First-principles data

We ran DD-r2SCANH on CsKRb₂Mg₄Sb₄ (space group I4mm) and found that its calculated band gap is 2.12 eV. When TaWS₃Te (space group P3m1) (under uniaxial strain of +2% in the [11̄00] direction) is calculated with AM05, the calculated band gap is 0.00 eV. In the lab, CdO (Fm-3m) shows an optical gap of 2.1 eV (mostly optical values, may exceed electronic gap). We ran rSCAN on wurtzite CdO and found that its calculated band gap is 0.15 eV. We ran HSEsol on Ca4Zn (space group I4/m) and found that its calculated band gap is 0.00 eV. We ran HSE12 on Ti2SiO (space group R3m) and found that its calculated band gap is 0.00 eV. We ran HSE06 on WNb2CN2 (space group Amm2) and found that its calculated band gap is 0.00 eV. We ran HSE06 on Rb₃KN₄F₂ (space group Cm) and found that its calculated band gap is 0.00 eV. When MgAl2Se2S2 (space group P2) is calculated with LDA, the calculated band gap is 2.44 eV. We ran HSE06 on BaCaHgF₆ (space group Imm2) and found that its calculated band gap is 5.02 eV. When unstrained MnAlGe (P4/nmm) is measured, the band gap is 0 eV (metallic, no gap). When Cu2Sb-type MnAlGe (-1% (110) biaxial strain) is calculated with HSE12, the calculated band gap is 0.00 eV. Measurements on RuAsP (phase not stated) find a band gap of 0.8 eV. We ran BEEF-vdW on RuAsP (space group Pmn21) and found that its calculated band gap is 0.47 eV. When Sc₄PdNi₂Cu (space group R3̄m) (+1% biaxial strain parallel to (101̄0), zero out-of-plane strain) is calculated with HSE06, the calculated band gap is 0.00 eV. When unstrained CdGa2Se4 (I-4) is measured, the band gap is 2.47 eV (powder, 295 K, diffuse reflectance). When CdGa₂Se₄ (space group P4̄2m) (fixed ZnGa₂Se₄ cell) is calculated with PBEsol+D3(BJ), the calculated band gap is 1.08 eV. When AsS₂ (space group P2₁) is calculated with DD-r2SCANH, the calculated band gap is 2.17 eV. We ran PBEsol on In₂Ga₃AlP₆ (space group P4̄m2) (fixed In₂Ga₃AlAs₆ cell) and found that its calculated band gap is 0.57 eV. When GaBrI₂ (space group C2/m) (at 4.5 gigapascals) is calculated with HSE06+D3, the calculated band gap is 3.17 eV.